Simulation summary

zirconium(IV) telluride (P$\bar{3}$m1) was studied in PBE+D3(BJ), where its lattice constant a equals 3.876 Å, its lattice constant c equals 6.541 Å, its density equals 6.762 g/cm³, its mean distance to the nearest neighbour equals 2.887 Å and its shortest distance from Zr to another atom equals 2.887 Å. In the lab, it shows a = 3.95, c = 6.63 Å (octahedral, metal-rich sample) and a density of 6.38 g/cm³. Within DFT-PBEsol, tetragonal barium titanium oxide (under biaxial strain of +1% in the (001) plane) is found to have a lattice constant a of 3.999 Å, a lattice constant c of 3.991 Å, a density of 6.068 g/cm³, a mean distance to the nearest neighbour of 2.101 Å, a shortest distance from Ti to its first shell of neighbours of 1.859 Å and a longest distance from Ti to its first shell of neighbours of 2.132 Å. Experimentally, unstrained BaTiO3 (tetragonal perovskite, P4mm) has a = 3.99, c = 4.04 Å. Experimentally, unstrained BaTiO3 (tetragonal, P4mm) has a density of 6.02 g/cm³ (calculated from crystal structure). Within DFT-PBE, BaSrZr$_{2}$O$_{6}$ (Amm2) (Amm2 symmetry before relaxation) is found to have a lattice constant a of 8.406 Å, a lattice constant b of 5.946 Å, a lattice constant c of 5.957 Å, a density of 5.615 g/cm³, a mean distance to the nearest neighbour of 2.238 Å and a shortest distance from Zr to another atom of 2.075 Å. Hg$_{2}$MnF$_{4}$ (Pbam) was studied in PBE+U, where its lattice constant a equals 7.980 Å, its lattice constant b equals 8.877 Å and its lattice constant c equals 3.506 Å. Within PBE+U, Cs$_{3}$FeF$_{5}$ (P4/mbm) is found to have a lattice constant a of 8.010 Å and a lattice constant c of 6.852 Å. Pd$_{2}$AuHg (Fm$\bar{3}$m) was studied in DFT (LDA), where its lattice constant a equals 6.353 Å, its density equals 15.81 g/cm³ and its mean distance to the nearest neighbour equals 2.751 Å. Within DFT-PBEsol, Sr$_{3}$CuFe$_{2}$O$_{6}$ (P4/mmm) (under biaxial strain of +0.8% in the (001) plane) is found to have a lattice constant a of 3.885 Å, a lattice constant c of 10.29 Å, a density of 5.710 g/cm³, a mean distance to the nearest neighbour of 2.098 Å, a shortest distance from O to its first shell of neighbours of 1.943 Å and a longest distance from O to its first shell of neighbours of 1.944 Å. ordered Hf$_{0.25}$Zr$_{0.75}$O$_{2}$ (P$\bar{4}$m2) (under biaxial strain of -3% in the (001) plane) was studied in DFT-PBEsol, where its lattice constant a equals 3.471 Å, its lattice constant c equals 10.49 Å, its density equals 7.625 g/cm³, its mean distance to the nearest neighbour equals 2.042 Å, its shortest distance from O to its first shell of neighbours equals 2.033 Å and its longest distance from O to its first shell of neighbours equals 2.046 Å. Within PBE+U, Sr2MnMoO6 (P21/c) is found to have a lattice constant a of 5.715 Å, a lattice constant b of 5.749 Å, a lattice constant c of 9.884 Å and a β of the conventional cell of 125.2 °. In experiments on Sr2MnMoO6 (P21/c), a = 5.667, b = 5.654 Å (295 K, neutron powder diffraction, on the paper's own axes). lanthanum oxyselenide (P$\bar{3}$m1) (uniaxial [0001] strain of +1%) was studied in DFT-PBEsol, where its lattice constant a equals 4.039 Å, its lattice constant c equals 7.168 Å, its density equals 6.375 g/cm³, its mean distance to the nearest neighbour equals 2.549 Å, its shortest distance from O to its first shell of neighbours equals 2.408 Å and its longest distance from O to its first shell of neighbours equals 2.416 Å. In the lab, unstrained La2O2Se (hexagonal La2O3 type, P-3m1) shows a = 4.07, c = 7.124 Å. InBN2 (P3m1) (at 4 GPa) was studied in DFT-PBEsol, where its lattice constant a equals 3.006 Å, its lattice constant c equals 5.169 Å, its density equals 6.310 g/cm³, its mean distance to the nearest neighbour equals 1.692 Å and its mean distance from the In site to its 4 nearest neighbours equals 2.063 Å. Within DFT-PBE, ordered Sn$_{0.5}$Ge$_{0.5}$O$_{2}$ (P2$_{1}$/c) (under biaxial strain of +1% in the (001) plane) is found to have a lattice constant a of 5.596 Å, a lattice constant b of 4.740 Å, a lattice constant c of 5.538 Å, a density of 6.268 g/cm³, a mean distance to the nearest neighbour of 1.937 Å and a shortest distance from Ge to its first shell of neighbours of 1.897 Å. CuSnZn2O4 (C2/m) (+0.75% biaxial strain in the (001) plane) was studied in DFT-PBE, where its lattice constant a equals 11.84 Å, its lattice constant b equals 3.324 Å, its lattice constant c equals 6.316 Å, its density equals 5.826 g/cm³, its mean distance to the nearest neighbour equals 1.957 Å and its shortest distance from Sn to its first shell of neighbours equals 2.126 Å. Within PBE+D3(BJ), ordered Ge$_{0.5}$Si$_{0.5}$C (R3m) is found to have a lattice constant a of 3.160 Å, a lattice constant c of 21.14 Å, a density of 3.400 g/cm³, a mean distance to the nearest neighbour of 1.825 Å, a shortest distance from Si to its first shell of neighbours of 1.825 Å and a longest distance from Si to its first shell of neighbours of 1.825 Å. ordered Mo$_{0.75}$W$_{0.25}$S$_{2}$ (Imm2) (under biaxial strain of -1% in the (010) plane) was studied in r2SCAN+D3(BJ), where its lattice constant a equals 3.138 Å, its lattice constant b equals 24.77 Å, its lattice constant c equals 5.435 Å, its density equals 5.725 g/cm³, its mean distance to the nearest neighbour equals 2.393 Å and its shortest distance from S to its first shell of neighbours equals 2.391 Å. Within DFT-PBE, ordered PbSe$_{0.5}$Te$_{0.5}$ (R$\bar{3}$m) is found to have a lattice constant a of 4.519 Å, a lattice constant c of 22.15 Å, a density of 7.899 g/cm³ and a mean distance to the nearest neighbour of 3.163 Å. Within DFT (r2SCAN), ordered Hf$_{0.5}$Zr$_{0.5}$N (P$\bar{6}$m2) (uniaxial [0001] strain of -3%) is found to have a lattice constant a of 3.177 Å, a lattice constant c of 21.16 Å, a density of 10.69 g/cm³, a mean distance to the nearest neighbour of 2.255 Å, a shortest distance from N to its first shell of neighbours of 2.244 Å and a longest distance from N to its first shell of neighbours of 2.278 Å. In$_{3}$PAsSb (Cm) was studied in DFT (r2SCAN), where its lattice constant a equals 14.51 Å, its lattice constant b equals 4.374 Å, its lattice constant c equals 6.183 Å, its density equals 5.352 g/cm³, its mean distance to the nearest neighbour equals 2.622 Å and its β of the conventional cell equals 115.2 °. Within PBE+D3(BJ), PtTe2 (P-3m1) is found to have a lattice constant a of 4.050 Å, a lattice constant c of 5.086 Å, a density of 10.35 g/cm³ and a mean distance to the nearest neighbour of 2.705 Å. Experiment gives it a = 4.023, c = 5.22 Å (CdI2 type, single crystal) and a density of 10.16 g/cm³ (moncheite). Hf$_{2}$ZrTiO$_{8}$ (C2/m) was studied in DFT-PBE, where its lattice constant a equals 9.600 Å, its lattice constant b equals 6.356 Å, its lattice constant c equals 4.825 Å, its density equals 7.040 g/cm³, its mean distance to the nearest neighbour equals 2.029 Å and its β of the conventional cell equals 90.04 °. InVS2Se2 (Cm) was studied in PBE+D3(BJ), where its lattice constant a equals 11.23 Å, its lattice constant b equals 3.629 Å, its lattice constant c equals 6.618 Å, its density equals 4.928 g/cm³, its mean distance to the nearest neighbour equals 2.434 Å and its β of the conventional cell equals 104.3 °. Within DFT (r2SCAN), silver tetrathiophosphate (Pmn2$_{1}$) (under biaxial strain of +3.6% in the (001) plane) is found to have a lattice constant a of 7.892 Å, a lattice constant b of 7.183 Å, a lattice constant c of 6.221 Å, a density of 4.547 g/cm³, a mean distance to the nearest neighbour of 2.249 Å and a shortest distance from P to its first shell of neighbours of 2.047 Å. When Ag3PS4 (Pmn21) is measured, a = 7.647, b = 6.858, c = 6.506 Å (diffraction, on the paper's own axes). Within DFT (r2SCAN), Ni3Cu3In2 (R3m) (at 3 GPa) is found to have a lattice constant a of 4.180 Å, a lattice constant c of 20.56 Å, a density of 9.550 g/cm³ and a mean distance to the nearest neighbour of 2.542 Å. InGaSSe (P-6m2) (-1% biaxial strain in the (0001) plane) was studied in PBE+D3(BJ), where its lattice constant a equals 3.767 Å, its lattice constant c equals 16.11 Å, its density equals 4.958 g/cm³, its mean distance to the nearest neighbour equals 2.500 Å, its shortest distance from In to its first shell of neighbours equals 2.606 Å and its longest distance from In to its first shell of neighbours equals 2.776 Å.